{"compound": "tetragonal La4PdZn intermetallic", "space_group": "P4/mcc, tetragonal", "method": "WC", "remark": "doubtful: it includes the strain energy of another functional's geometry", "formation energy from the elements [eV per atom]": -0.30}
{"compound": "rhombohedral Cd4Se3Te", "space_group": "R3m, rhombohedral", "system": "bromine-on-selenium substitution (Br(Se)) (site 3 of 3), substitution level 1/12", "method": "MACE-MPA-0 (machine-learned potential)", "substitution energy E_sub [eV]": 0.08}
{"compound": "orthorhombic zinc telluride", "space_group": "Pmmn, orthorhombic", "system": "(001) surface plane, 8.6 Å thick film", "measured": "ZnTe (F-43m): work function 5.43 eV", "method": "GGA-PBEsol", "work function Φ [eV]": 4.94}
{"compound": "Sc6Ag5Sn intermetallic", "system": "(001)-oriented film, ~7 Å thick ({110} of the parent cubic lattice)", "method": "HSE", "density of states N(E) averaged over approximately EF ± 0.2 eV [states/eV per atom]": 0.686}
{"compound": "tetragonal Sc2Ga2Al intermetallic", "space_group": "P4/mbm, tetragonal", "system": "neutral aluminum-on-scandium antisite (Al(Sc)), pure-element reservoirs, 30-atom supercell", "method": "PET-OMAD-S (machine-learned potential)", "formation energy E_f [eV]": 1.81}
{"compound": "alpha-PbO2-type tin dioxide", "system": "gold-on-tin substitution (Au(Sn)), dopant: Au, 25%", "method": "GGA-PBEsol", "remark": "doubtful: the moment doesn't fit the electron count, so bands are partly filled on this k-mesh", "total magnetic moment per cell [Bohr magnetons]": 0.516, "largest atomic spin magnetic moment [Bohr magnetons]": 0.192}
{"compound": "monoclinic sodium gold selenide NaAuSe2", "space_group": "P21/c, monoclinic", "measured": "volume 23.74 Å³/atom (diffraction)", "method": "GGA-PBEsol", "volume per atom [Å3/atom]": 23.8}
{"compound": "rhombohedral Pd7Ag6 intermetallic", "space_group": "R-3m, rhombohedral", "system": "(10-11) surface plane, 4.4 Å thick film", "method": "GGA-PBEsol", "surface energy [J/m^2]": 1.37}
{"compound": "tetragonal Ca2Ag4ZnAl3 intermetallic", "space_group": "P-4m2, tetragonal", "system": "neutral silver vacancy (V(Ag)) (site 3 of 3), 30-atom host supercell", "method": "GGA-PBEsol", "density of states N(E) averaged over approximately EF ± 0.4 eV [states/eV per atom]": 0.482}
{"compound": "Zr4GaC", "space_group": "P4/mcc", "method": "GGA-PBEsol", "formation energy from the elements [eV per atom]": -0.39}
{"compound": "monoclinic Ti8C2N", "space_group": "C2/m, monoclinic", "system": "(001) surface plane, 9.0 Å thick film", "method": "GGA-PBEsol", "surface energy [J/m^2]": 2.01}
{"compound": "rhombohedral Mn2Fe4Co intermetallic", "space_group": "R3m, rhombohedral", "system": "(11-20) surface plane, 3.6 Å thick film", "method": "r²SCAN", "surface energy [J/m^2]": 2.12}
{"compound": "In2BiSb", "space_group": "P-4m2", "method": "GGA-PBEsol", "volume per atom [Å3/atom]": 36.3}
{"compound": "rhombohedral AgCu2Al4 intermetallic", "space_group": "R-3m, rhombohedral", "method": "r2SCAN+SOC", "density of states N(E) averaged over approximately EF ± 0.4 eV [states/eV per atom]": 0.271}
{"compound": "CaFeIrP2", "space_group": "I-4m2", "method": "HSE", "calculated band gap Eg [eV]": 0.00}
{"compound": "Hf2Ir", "space_group": "I4/mmm", "system": "(001) surface, 10.4 Å film", "method": "r²SCAN", "work function Φ [eV]": 4.35}
{"compound": "tetragonal Cs2AsBr5", "space_group": "I4mm, tetragonal", "system": "neutral bromine vacancy (V(Br)) (site 1 of 2), pure-element reservoirs, 32-atom supercell", "method": "HSE", "remark": "doubtful: it includes the strain energy of another functional's geometry", "formation energy E_f [eV]": 1.52}
{"compound": "tetragonal MnZnGa2 intermetallic", "space_group": "P4/mmm, tetragonal", "method": "HSEsol", "density of states N(E) averaged over approximately EF ± 0.4 eV [states/eV per atom]": 0.208, "largest atomic spin magnetic moment [Bohr magnetons]": 4.024}
{"compound": "NiGe", "space_group": "P6/mmm", "system": "(10-10) surface, 5.7 Å film", "method": "LDA", "work function Φ [eV]": 4.98}
{"compound": "tetragonal Zr2Rh2Au intermetallic", "space_group": "P4/mbm, tetragonal", "method": "r²SCAN", "calculated band gap Eg [eV]": 0.00}
{"compound": "orthorhombic barium iridium oxide Ba2IrO3", "space_group": "Immm, orthorhombic", "method": "SevenNet-0 (machine-learned potential)", "remark": "without LO-TO splitting", "ω_max(Γ) [cm⁻¹]": 455}
{"compound": "tetragonal MgPtGa3 intermetallic", "space_group": "I4mm, tetragonal", "system": "(100) surface plane, 3.8 Å thick film", "method": "GGA-PBEsol", "density of states N(E) averaged over approximately EF ± 0.2 eV [states/eV per atom]": 0.478}
{"compound": "rhombohedral strontium gallium nitride Sr6Ga5N", "space_group": "R-3c, rhombohedral", "system": "indium-on-gallium substitution (In(Ga)) (3-fold site), substitution level 1/10", "method": "GGA-PBEsol", "density of states N(E) averaged over approximately EF ± 0.4 eV [states/eV per atom]": 0.423}
{"compound": "BaCaZnAs2", "space_group": "Cmc21", "system": "(110) surface, 8.4 Å film", "method": "HSE", "calculated band gap Eg [eV]": 1.67}